SevenNet-0 (machine-learned potential) gives monoclinic Si2GeO6 in C2 ((001) plane strained biaxially by +2.25%) a volume of 14 Å³ per atom.

MACE-MPA-0 (machine-learned potential) predicts that tetragonal SnMnCu2Te4 in I-42m has a volume of 30 Å³ per atom.

In experiments on SiC (R3m), the volume is 10.36 Å³/atom (diffraction). DFT-r2SCAN predicts that 4H-SiC in P63mc has a volume of 10 Å³ per atom.

Experiment gives GaMo4Se8 (F-43m) a volume of 20.26 Å³/atom (diffraction). DFT-PBEsol gives lacunar spinel GaMo4Se8 a volume of 20 Å³ per atom.

PBE+D3(BJ) predicts that rhombohedral InB5N6 in R32 has a volume of 10 Å³ per atom.

SevenNet-l3i5 (machine-learned potential) gives MgSnO2 in Imma (Imma order) a volume of 18 Å³ per atom.

Experimentally, unstrained BaGa2H2 (P-3m1) has a volume of 17.40 Å³/atom (diffraction). r2SCAN+rVV10 predicts that BaGa2H2 in P-3m1 (+3% uniaxial strain along [0001]) has a volume of 18 Å³ per atom.

When NiGa (Pm-3m) is measured, the volume is 12.02 Å³/atom (diffraction). DFT-PBE gives B2 NiGa in Pm-3m a volume of 12 Å³ per atom.

Experiment gives unstrained Ge3Bi2Te6 (R3m) a volume of 28.37 Å³/atom (diffraction). rev-vdW-DF2 predicts that rhombohedral Ge3Bi2Te6 in R3m ((0001) plane strained biaxially by +0.8%) has a volume of 31 Å³ per atom.

PBE+U predicts that Ba3Eu2Nb4O15 in P-3m1 has a volume of 14 Å³ per atom.

PET-OMat-S (machine-learned potential) gives cubic NiRu in Pm-3m a volume of 12 Å³ per atom.

DFT-PBE gives rhombohedral TaHfC2 in R-3m a volume of 12 Å³ per atom.

DFT-PBE gives NaCdC12 in P6/mmm (remark: doubtful: it relaxed to a cell whose proportions differ from the given one's by over 8%) a volume of 14 Å³ per atom.

DFT-r2SCAN gives tetragonal lutetium orthoniobate in P-4m2 a volume of 11 Å³ per atom.

DFT-PBEsol predicts that rhombohedral V2BiTaLi4O12 in R3 ((0001) plane strained biaxially by +0.8%) has a volume of 10 Å³ per atom.

SevenNet-0 (machine-learned potential) predicts that hexagonal Al3Ti3C5 in P63/mmc has a volume of 11 Å³ per atom.

DFT-PBE gives PbCdSe2 in I4/mcm a volume of 26 Å³ per atom.

DFT (LDA) predicts that monoclinic NiFe7 in C2/m ((001) plane strained biaxially by -1%) has a volume of 10 Å³ per atom.

PBE+D3(BJ) predicts that monoclinic ordered WS1.5Se0.5 in Cm (at a pressure of 1 GPa) has a volume of 18 Å³ per atom.

Experiment gives PtSb (P63/mmc) a volume of 20.10 Å³/atom (diffraction). PET-MAD-S 1.6 (machine-learned potential) gives NiAs-type PtSb in P63/mmc a volume of 21 Å³ per atom.

When GaInO3 (P63/mmc) is measured, the volume is 11.42 Å³/atom (diffraction). PET-OMat-S (machine-learned potential) gives monoclinic GaInO3 in Cm a volume of 13 Å³ per atom.

In experiments on Cu2O (Pn-3m), the volume is 12.97 Å³/atom (diffraction). SevenNet-0 (machine-learned potential) gives cubic red copper oxide in Pn-3m a volume of 13 Å³ per atom.

PET-OMat-S (machine-learned potential) predicts that trigonal ordered Cd0.875Zn0.125S in P3m1 ((11-20) plane strained biaxially by +0.8%) has a volume of 26 Å³ per atom.

PET-OMat-S (machine-learned potential) predicts that orthorhombic ordered CuCl0.5Br0.5 in Amm2 has a volume of 18 Å³ per atom.